| compound | symmetry | case | method | remark | result | measured |
|---|---|---|---|---|---|---|
| Ta2Ru3C2N3 | #156 | - | HSE06 | - | density of states within about 0.2 eV of the Fermi level 0.245 states/eV per atom | - |
| bridgmanite (magnesium metasilicate) | - | - | SCAN+rVV10 | - | volume 8.0 Å³ per atom | volume = 8.12 Å³/atom (diffraction) |
| ScPt2In | Fm-3m | - | SevenNet-0 (machine-learned potential) | - | formation energy -0.93 eV per atom | - |
| Sr2BiO2 | #139 | - | HSE06 | - | theoretical band gap 0.00 eV | - |
| Cu2IrAg | #123 | - | r²SCAN | - | density of states within about 0.2 eV of the Fermi level 0.560 states/eV per atom | - |
| C2INO | #2 | at p = 8 GPa | rMGGAC | - | theoretical smallest direct gap 1.282 eV | - |
| BaPt3P | #99 | - | PET-MAD-S 1.6 (machine-learned potential) | - | formation energy -0.88 eV per atom | - |
| Ta2WV2C5 | #156 | - | PBEsol | without LO-TO splitting | highest zone-center phonon frequency 721 cm⁻¹ | - |